Compound, Space group, Case, Theory, Computed band gap [eV], experiment
TaAu5, C2/m, "+3% biaxial strain in the (001) plane, other dimensions held", DFT (PBEsol), 0.00, -
Cu2In2Sn, P-3m1, -, HSE06 hybrid DFT, 0.00, -
Au2PdSn, R3m, -, HSE03, 0.00, -
2H-WSe2, -, "biaxial ε∥ = +1.5%, (0001) plane", HSE06 hybrid DFT, 1.40, "unstrained WSe2 (2H, P63/mmc): band gap 1.2 eV (bulk, indirect)"
triclinic TiZnO3, P-1, "biaxial ε∥ = -1%, (001) plane", r2SCAN meta-GGA, 3.64, unstrained TiZnO3 (R-3): band gap 3.06 eV
Ga2TeS5, P1, -, GW (G₀W₀@HSE06), 3.17, -
hexagonal Au2TiMgSi2, P-6m2, -, PBEsol+SOC, 0.00, -
trigonal Cd2Mg2S3Se, P3m1, -, HSE06 hybrid DFT, 2.35, -
Na2ZnGeSe4, Pc, -, optB88-vdW, 1.61, -
trigonal LuLa3O6, P3m1, uniaxially strained by +3.6% along [0001], DSH+SOC, 6.48, -
Zn2SnSe2S2, C2, -, HSE06 hybrid DFT, 2.35, -
NaBaLaBr6, P3, -, evGW@r²SCAN, 7.07, -
trigonal InGeCrF6, P3, -, HSE06 hybrid DFT, 3.47, -
RaB2H6, R3m, -, r²SCAN+SOC, 4.11, -
orthorhombic GaZn2Rh6Hf3, Immm, at a pressure of 10 GPa, HSE06 hybrid DFT, 0.00, -
monoclinic TiZr2SSe5, Cm, -, HSE06+D3(BJ), 0.42, -
HfGeO4, I41/a, -, MN15, 8.28, -
monoclinic AgNi4, C2/m, -, DFT (PBEsol), 0.00, -
orthorhombic Cu2SiS2Te, Imm2, -, HSE06 hybrid DFT, 1.58, -
trigonal BiSCl, P3m1, lattice parameters set to BiSBr values, HSE06+D3, 2.41, unstrained BiSCl (Pnma): band gap 1.89 eV (experimental value quoted from Springer Materials)
ε1-Cu3Ge, Pmmn, -, r²SCAN+D3(BJ)-ATM, 0.00, -
AgAuCuSbSe4, I-4, -, BEEF-vdW, 0.00, -
tetragonal Li2KSbS4, I-42m, applied [110]–[001] shear of +1.5%, v2-sregTM, 2.43, -
tetragonal PtMoZrHf, P4mm, -, TPSS, 0.00, -